DFT results

| Crystal | Space group | System | measured | Theory | ΔE$_{f}$ [eV per atom] |
|---|---|---|---|---|---|
| monoclinic Zn$_{3}$Mn$_{2}$V$_{5}$ | C2/m, #12 | - | - | r2SCAN | -0.04 |
| MnBAs2O8 | C2 | - | - | HSE06 | -1.58 |
| monoclinic WMn$_{2}$N$_{3}$ | Cm, #8 | - | - | r2SCAN | -0.55 |
| hexagonal BaSiBi | P6$_{3}$/mmc, #194 | - | - | r2SCAN | -0.42 |
| In2NbO5 | P63/mmc | - | - | r2SCAN | -1.98 |
| tetragonal VCr$_{2}$MnTe$_{6}$ | I4$_{1}$/amd, #141 | - | - | r2SCAN | -0.47 |
| trigonal ZrLaO$_{2}$ | P3, #143 | - | - | r2SCAN | -2.95 |
| trigonal GaInSe | P-3m1, #164 | - | - | r2SCAN+rVV10 | -0.44 |
| MnWO₇Se | P2₁/c, No. 14 | - | - | HSE06+D3 | -1.53 |
| monoclinic FeZnO$_{2}$ | Cm, #8 | - | - | r2SCAN+U | -1.53 |
| trigonal ordered Ti$_{3}$Cr$_{3}$Ge$_{1.5}$Si$_{0.5}$Sb | P31m, #157 | - | - | r2SCAN | -0.41 |
| rhombohedral AlCo$_{3}$Zr$_{2}$ | R-3m, #166 | spin polarisation off | - | r2SCAN | -0.30 |
| rhombohedral Ti$_{4}$CO$_{2}$ | R3m, #160 | - | - | r2SCAN+rVV10 | -1.91 |
| monoclinic PtRh$_{2}$La$_{3}$ | P2$_{1}$/m, #11 | - | - | r2SCAN | -0.93 |
| monoclinic MoInN$_{2}$ | C2/m, #12 | - | - | r2SCAN | -0.26 |
| PrCd3 | Fm-3m | - | formation enthalpy -155.2 kJ/mol (298 K, solution calorimetry in liquid Sn) | PBEsol | -0.34 |